Sb2 Se1 Te2, sheet
functional: DFT (PBEsol)
lattice parameter along the a axis: 4.157 Å
average nearest-neighbor distance ⟨dNN⟩: 2.936 Å
vertical height h between the lowest and highest atoms: 7.225 Å
shortest bond length from Se to its first coordination sphere: 2.803 Å
longest Se bond length in the first coordination shell: 2.803 Å

rutile TiO₂ [P4₂/mnm, tetragonal], uniaxial strain ε = +1.5% along [001]
functional: DFT (PBE)
calculated E_gap: 1.9 eV
observed: unstrained TiO2 (rutile, P42/mnm): band gap = 3.03 eV (direct forbidden)

Al2Rh [P4/mmm], +6.75% shear strain between [100] and [001]
functional: DFT (r2SCAN)
remark: without LO-TO splitting
highest Γ-point phonon frequency: 382 cm⁻¹

O3 W1 Zn1 [R3̄c, rhombohedral]
functional: DFT (PBE)
calculated density: 8.993 g/cm^3
average nearest-neighbor distance ⟨dNN⟩: 2.026 Å
lattice parameter along the a axis: 5.454 Å
unit-cell parameter c: 12.78 Å
⟨dNN⟩ (W site, 6-fold coordination): 2.025 Å

Hf3 O8 Zr1 [Immm, orthorhombic]
functional: DFT (r2SCAN)
average volume per atom: 13 Å³/atom

O4 Si1 Sn1 [C2, monoclinic], under 12 GPa
functional: PET-OMAD-S (machine-learned potential)
average volume per atom: 12 Å³/atom

Si3 Sn1 [R3m, rhombohedral]
functional: SCAN
calculated smallest valence-to-conduction band gap at the same k-point: 0.600 eV

Ge1 O8 Si1 Sn2 [C2/m, monoclinic]
functional: LAK
me*: 0.27 m₀

MgZnO2 [P4/mmm], +3% biaxial strain in the (001) plane, other dimensions held
functional: PET-OMAD-S (machine-learned potential)
strain energy: 17.69 meV per atom
mean in-plane stress (negative in compression): 9.036 GPa

KBiRu2O6 [P4/mmm]
functional: DFT (PBE)
average volume per atom: 12 Å³/atom

C3 Fe17 Sc2 [R3̄m, rhombohedral]
functional: revTPSS
magnetic moment: 1.5 μB per atom

Ga1 In1 N2 [Cm, monoclinic]
functional: DFT (PBEsol)
shortest bond length from N to its first coordination sphere: 1.938 Å
longest N bond length in the first coordination shell: 2.188 Å

As6 Ta5 [P6₃/mcm, hexagonal]
functional: DFT (PBEsol)
calculated density: 11.28 g/cm^3
average nearest-neighbor distance ⟨dNN⟩: 2.579 Å
lattice parameter along the a axis: 6.165 Å
unit-cell parameter c: 12.12 Å
⟨dNN⟩ (As site, 6-fold coordination): 2.706 Å

Mg1 Pb1 Te4 Zn2 [P4̄m2, tetragonal]
functional: MACE-MPA-0 (machine-learned potential)
remark: doubtful: the cell is unstable against strain in DFT
C11: 48.67 GPa
C12: 17.12 GPa
C13: 29.67 GPa
C33: 51.30 GPa
C44: -25.51 GPa

coccinite (HgI₂)
functional: r2SCAN+D3(BJ)
average volume per atom: 41 Å³/atom
observed: volume = 39.46 Å³/atom (diffraction)

Mo1 S4 W1 [P6̄m2, hexagonal]
functional: WC
calculated E_gap: 0.9 eV
observed: Mo1 S4 W1 (alloy, P63/mmc): band gap = 1.4 eV (photoluminescence at ambient conditions)